{"compound": "γ-Si3N4", "space_group": "Fd-3m", "system": "-1.6% uniaxial strain along [110]", "method": "r²SCAN", "theoretical electronic band gap [eV]": 3.85, "observed": "unstrained Si3N4 (Fd-3m): band gap = 4.85 eV (powder, soft X-ray emission and absorption)"}
{"compound": "HfNbCoSi2", "space_group": "C2/m", "system": "-3% biaxial strain in the (010) plane", "method": "PBEsol", "mean atomic volume [Å3/atom]": 14.1}
{"compound": "C10H8Br2Fe", "space_group": "P21", "system": "at 3 GPa", "method": "rVV10", "lowest optical-branch frequency at the BZ center (negative for an imaginary mode) [1/cm]": 44.29}
{"compound": "TeV", "space_group": "Cmcm", "system": "uniaxial strain ∥ [100]: +2.4%", "method": "LDA", "magnetic moment [μB per atom]": 0.00}
{"compound": "C6H4BrNO2", "space_group": "P-1", "system": "at 1.5 GPa", "method": "r²SCAN+D3(BJ)", "remark": "doubtful", "conduction-band effective mass [mₑ]": 1.23}
{"compound": "In₂N₅Sc₂Y", "space_group": "I4/mmm", "method": "r²SCAN", "a-axis length [Å]": 3.300, "c-axis length [Å]": 23.28, "density [g/cm^3]": 6.269, "avg. NN distance rNN [Å]": 2.258}
{"compound": "Co₆Cu₅Ga", "space_group": "Cmmm", "method": "PBEsol", "incompressibility [GPa]": 192}
{"compound": "Li₄H₁₆As₃PC₄O₁₂", "space_group": "P1", "method": "rVV10", "remark": "doubtful: the cell isn't fully relaxed", "mean atomic volume [Å3/atom]": 10.5}
{"compound": "AuCaZn", "space_group": "Pnma", "method": "r²SCAN", "a-axis length [Å]": 7.181, "lattice constant b [Å]": 4.524, "c-axis length [Å]": 7.788, "density [g/cm^3]": 7.940, "avg. NN distance rNN [Å]": 2.792}
{"compound": "Bi₂ScSe₄", "space_group": "R3̄m", "method": "rVV10", "mean atomic volume [Å3/atom]": 27.5}
{"compound": "C₅H₄F₂OS₂", "space_group": "C2/c", "method": "r²SCAN+D3(BJ)", "remark": "doubtful", "conduction-band effective mass [mₑ]": 2.19}
{"compound": "S₇TeV₂W₂", "space_group": "P3m1", "system": "fixed Nb₂W₂S₇Te cell", "method": "revTPSS", "magnetic moment [μB per atom]": 0.14}